First-principles data

| formula | space group | system | measured | theory | remark | conduction band minimum below the vacuum level [eV] |
|---|---|---|---|---|---|---|
| Pb2CdSe3 (10-10) surface | P-3m1, No. 164 | slab thickness = 14.6 Å | - | mBEEF | - | 3.92 |
| Ti5Se4 (001) surface | I4/m, No. 87 | slab thickness = 3.4 Å | - | DFT (LDA) | - | 3.80 |
| BaWN3 | C2/m | (010) surface, 7.7 Å film | - | DFT-r2SCAN | - | 1.74 |
| Tl2HgSe2 (010) surface | Pbam, No. 55 | slab thickness = 22.8 Å | - | rev-vdW-DF2 | - | 4.43 |
| Ga2GeSe (110) surface | I-42d, No. 122 | slab thickness = 4.0 Å | - | DFT-r2SCAN | - | 3.71 |
| CsPdO6I (11-20) surface | P312, No. 149 | slab thickness = 10.3 Å | - | DFT-PBEsol | - | 5.55 |
| HfPo | P63/mmc | (10-10) surface, 6.4 Å film | - | DFT-r2SCAN | - | 3.59 |
| NaP | - | (001) film, about 10 Å thick, with K for the outermost Na | - | HSEsol | - | 0.82 |
| RbAlO2 (110) surface | I-42d, No. 122 | slab thickness = 11.9 Å | - | WC | - | 1.34 |
| RbBa2TaO5 (100) surface | Immm, No. 71 | slab thickness = 8.1 Å | - | DFT-HSE06 | - | 0.82 |
| BiSeI | P21/m, No. 11 | 2D form, 1-layer-thick film | BiSeI (Pnma): electron affinity 4.1 eV (film, UPS ionisation energy minus the measured optical gap) | rVV10 | - | 4.69 |
| In4GaAs5 (100) surface | I-4m2, No. 119 | slab thickness = 8.5 Å | - | DFT-HSE06 | - | 3.83 |
| CaY2As2 (101) surface | P4/mbm, No. 127 | slab thickness = 10.5 Å | - | r2SCAN+SOC | - | 3.05 |
| SnGe2 (001) surface | I41/amd, No. 141 | H-terminated 18.0 Å slab | - | HISS | doubtful: this k-mesh is coarse for a metal | 4.02 |
| Lu2ZrO5 | - | (001) surface slab, ~11 Å thick, indexed on the ordered crystal's axes | - | DFT-r2SCAN | - | 1.09 |
| BeZn4S5 (11-20) surface | R3m, No. 160 | slab thickness = 3.7 Å | - | HISS | - | 2.64 |
| HfNAt | - | P substituting for N in a sheet, 1 in 8 | - | r2SCAN+D3(BJ) | doubtful | 3.89 |
| Y2Se2Te | Immm | (010) surface, 8.4 Å film | - | DFT-HSE06 | - | 3.41 |
| W2S3Te | P2/m, No. 10 | 2D form, 3L | - | TASK | doubtful | 3.04 |
| VAlO3 (001) surface | P21/m, No. 11 | slab thickness = 14.0 Å | - | r2SCAN+D3(BJ)-ATM | not the ground state | 4.96 |
| Mo4Te5Se2S | - | 2D form | - | DFT-r2SCAN | doubtful | 3.89 |
| MnBiO4 (110) surface | I41/amd, No. 141 | slab thickness = 5.1 Å | - | DFT-HSE06 | - | 5.19 |
| CrGaSe3 | P21/m, No. 11 | 2D form, 2L | - | DFT (LDA) | - | 5.03 |
| Ta2NbO6 (100) surface | P42/mnm, No. 136 | slab thickness = 9.9 Å | - | DFT (LDA) | - | 5.05 |